Computed values

* Ta-W-Ir compound Ta<sub>2</sub>W<sub>2</sub>Ir (space group I4/mmm): PET-OMat-S (machine-learned potential) atomic volume 16.7 Å^3/atom
* Mo4Rh8Co3Ni (space group Cm), -1% biaxial strain in the (010) plane: HSE06 (remark: doubtful) atomic volume 13.3 Å^3/atom
* Pt<sub>2</sub>S<sub>3</sub>Te (space group P-1), at 2 GPa: r²SCAN atomic volume 20.5 Å^3/atom
* CaPt2AlGa (space group P4/nmm): PBEsol atomic volume 18.2 Å^3/atom
* Ne (space group Im-3m): PBEsol+D3(BJ) atomic volume 21.9 Å^3/atom
* tantalum niobium oxide TaNbO (space group P4mm): rVV10 atomic volume 13.9 Å^3/atom
* LaNiO3 (space group R-3c), +3% biaxial strain in the (0001) plane: PBEsol atomic volume 11.3 Å^3/atom [expt.: unstrained LaNiO3 (R-3c): volume 11.30 Å³/atom (diffraction)]
* AsBa<sub>5</sub>BiO<sub>2</sub> (space group Cm): r²SCAN atomic volume 33.1 Å^3/atom
* S<sub>4</sub>Se<sub>2</sub>SnTa<sub>2</sub> (space group P3m1): rev-vdW-DF2 atomic volume 21.5 Å^3/atom
* Nb-W-Pt-Al compound NbW<sub>4</sub>PtAl<sub>2</sub> (space group Pm): PBEsol atomic volume 15.5 Å^3/atom
* Ru-Co-Cu compound Ru<sub>6</sub>CoCu (space group Pm-3): r²SCAN atomic volume 13.4 Å^3/atom
* nickel silicide Ni<sub>4</sub>Si (space group P4/nmm): PBEsol atomic volume 11.4 Å^3/atom
* Na<sub>2</sub>O<sub>4</sub>Te (space group Cmcm): PBEsol atomic volume 15.5 Å^3/atom [expt.: Na2O4Te (Pbcn): volume 13.22 Å³/atom (diffraction)]
* Al<sub>2</sub>Cu<sub>2</sub>Hf<sub>2</sub>IrPt (space group P4mm): r²SCAN atomic volume 15.6 Å^3/atom
* AsB<sub>3</sub>InPSb<sub>2</sub> (space group I2<sub>1</sub>2<sub>1</sub>2<sub>1</sub>): MACE-MPA-0 (machine-learned potential) atomic volume 19.1 Å^3/atom
* Ti-Ni-Al compound Ti<sub>3</sub>Ni<sub>2</sub>Al (space group P4/mmm): r2SCAN+rVV10 atomic volume 14.2 Å^3/atom
* zirconium tantalum carbide Zr<sub>3</sub>TaC<sub>2</sub> (space group P-3m1): MACE-MPA-0 (machine-learned potential) atomic volume 16.2 Å^3/atom
* Nb-Pt compound Nb<sub>7</sub>Pt (space group I4/mmm): r²SCAN atomic volume 17.5 Å^3/atom
* Ta-Co-Fe compound Ta<sub>4</sub>CoFe<sub>3</sub> (space group P4/mmm): PBEsol atomic volume 13.9 Å^3/atom
* C<sub>6</sub>H<sub>12</sub>N<sub>2</sub>O<sub>4</sub> (space group P-1): HSE06+D3 atomic volume 8.1 Å^3/atom [expt.: volume 8.17 Å³/atom (120 K, diffraction)]
* cesium iron fluoride CsFeF<sub>6</sub> (space group R-3): r²SCAN atomic volume 16.4 Å^3/atom
* hafnium palladium silicide HfPdSi (space group Pnma), -3% biaxial strain in the (001) plane: r²SCAN atomic volume 15.4 Å^3/atom [expt.: unstrained HfPdSi (Pnma): volume 16.05 Å³/atom (diffraction)]
* Pt-Ag-Cu-Al compound PtAgCu<sub>2</sub>Al<sub>6</sub> (space group P3m1): TM atomic volume 15.5 Å^3/atom
* Sc-Ag-Sn compound Sc<sub>5</sub>Ag<sub>4</sub>Sn (space group P4/mmm): PET-OMat-S (machine-learned potential) atomic volume 20.8 Å^3/atom